DFT results

In2GaAs2Sb in Cm, (010) surface, 8.6 Å film | PBEsol | electron affinity (EA) 3.88 eV
beta-InGaO3, (100) facet, 12.7 Å thick film | PBE | electron affinity (EA) 4.79 eV
MgO in P4_2/mnm, No. 136, (100) facet, 5.6 Å thick film | PBE | electron affinity (EA) 1.92 eV [expt.: MgO (Fm-3m): electron affinity = 1 eV]
SnGeSi in Imm2, (100) surface, 4.1 Å film, hydrogen-capped | PBE | electron affinity (EA) 3.05 eV
wurtzite CdS, (10-10) facet, 7.1 Å thick film | LDA | electron affinity (EA) 4.69 eV [expt.: CdS (P63mc): electron affinity = 4.8 eV (single crystal, photoemission)]
α-CaF2, (111) facet, 15.6 Å thick film | PBE | electron affinity (EA) 1.27 eV
NaBiS2 in Fdd2, No. 43, (100) facet, 9.9 Å thick film | HSE06@PBE | electron affinity (EA) 3.76 eV
zinc-blende InP in F-43m, (110) surface, 10.4 Å film | PBEsol | electron affinity (EA) 4.19 eV [expt.: electron affinity = 4.4 eV ((110) face, derived from the photoelectric threshold)]
bismuthinite (Bi2S3) in Pnma, No. 62, 2D form, 1 monolayer | HSE06@PBE | electron affinity (EA) 4.14 eV
B1 PbTe, (001) facet, 9.8 Å thick film | r²SCAN+rVV10 | electron affinity (EA) 3.68 eV [expt.: PbTe (Fm-3m): electron affinity = 4.6 eV]
Sn2GeS2Se4, sheet | PBE (remark: doubtful) | electron affinity (EA) 5.08 eV
zinc blende Si0.5Ge0.5, (110) facet, 21.8 Å slab, dangling bonds saturated with H | rSCAN | electron affinity (EA) 3.62 eV